Calculated properties

Q: What does HSE06 give for the (100) surface of matlockite-type BaFCl (P4/nmm) (8.7 Å film)?
A: The calculated band gap is 6.2 eV.

Q: What does HSE06 give for a TiPtNiZn(100) slab (I-4m2, tetragonal) (film thickness 5.7 Å)?
A: The calculated band gap is 0.0 eV.

Task: estimate the HSE06 result for BaSbO3 (R-3, rhombohedral).
Answer: calculated band gap 1.6 eV
In experiments on BaSbO3 (breathing-distorted cubic perovskite, Fm-3m), the smallest direct gap is 2.54 eV (powder, 300 K, diffuse reflectance spectroscopy).

Task: estimate the HSE03 result for NbPd2 (Immm, orthorhombic).
Answer: calculated band gap 0.0 eV

Q: What does HSEsol give for an ordered Mg0.5Hg0.25Zn0.25Te(11-20) slab (P3m1, trigonal) (film thickness 9.0 Å)?
A: The calculated band gap is 2.4 eV.

Q: What does GW (G0W0@r2SCAN) give for a dipotassium pentaselenide(110) slab (C2/m, monoclinic) (film thickness 12.3 Å)?
A: The calculated band gap is 2.6 eV.

Task: estimate the r2SCAN result for double perovskite Sr2InNbO6 (P2_1/c, monoclinic).
Answer: calculated band gap 4.2 eV

Q: What does HSE06 give for Ge2Sb2SeTe4 (Cm, monoclinic)?
A: The calculated band gap is 0.0 eV.
Experiment gives Ge2Sb2SeTe4 (alloy, R-3m) a band gap of 0.59 eV (film, FTIR reflectance and ellipsometry).

Task: estimate the PBEsol result for a (001) film of MoPt2 (about 12 Å thick, with gold in place of the outermost platinum).
Answer: calculated band gap 0.0 eV

Q: What does HSE06 give for a (10-10) film of MgZrAl (with a thickness of about 14 Å, orientation given in the ordered crystal's own axes)?
A: The calculated band gap is 0.0 eV.

Task: estimate the r2SCAN result for the (110) surface of Ta3Mn (P4/mmm) (8.8 Å film).
Answer: calculated band gap 0.0 eV

Q: What does HSE12 give for a La4CuZn(110) slab (P4/mmm, tetragonal) (film thickness 7.9 Å)?
A: The calculated band gap is 0.0 eV.

Task: estimate the PBEsol result for a LaNiSiN(100) slab (P4/nmm, tetragonal) (film thickness 5.7 Å).
Answer: calculated band gap 0.0 eV

Task: estimate the PBEsol result for a Ni2CuSn4(0001) slab (R-3m, rhombohedral) (film thickness 8.6 Å).
Answer: calculated band gap 0.0 eV

Q: What does HSE06 give for MgCdAgInS4 (Cm, monoclinic)?
A: The calculated band gap is 1.6 eV.

Q: What does HSE06 give for an ordered Mg0.4Zn0.6S0.2Se0.8(11-20) slab (R3m, rhombohedral) (film thickness 8.0 Å)?
A: The calculated band gap is 3.3 eV.

Task: estimate the HSE03 result for Ir2Ni5Pt7Ag2 (I-42m, tetragonal).
Answer: calculated band gap 0.0 eV

Task: estimate the LDA result for a V2In(100) slab (I4/mmm, tetragonal) (film thickness 4.7 Å).
Answer: calculated band gap 0.0 eV

Task: estimate the MS-B86bl result for IrAl3 (Cmcm, orthorhombic).
Answer: calculated band gap 0.0 eV

Task: estimate the r2SCAN result for the (010) surface of Ga3NPSb (Cm) (3.7 Å film).
Answer: calculated band gap 2.0 eV

Q: What does HSE06 give for ordered AlGaSe0.25S0.25Te2.5 (P1, triclinic)?
A: The calculated band gap is 0.9 eV.

Q: What does revM06 give for ordered SrSi0.5Ge0.5H6 (R-3m, rhombohedral)?
A: The calculated band gap is 3.9 eV.

Q: What does WC give for ordered PbS0.25Te0.75 (C2/m, monoclinic)?
A: The calculated band gap is 0.6 eV.

Task: estimate the r2SCAN result for Ba8Te2SeSI4 (Immm, orthorhombic).
Answer: calculated band gap 0.0 eV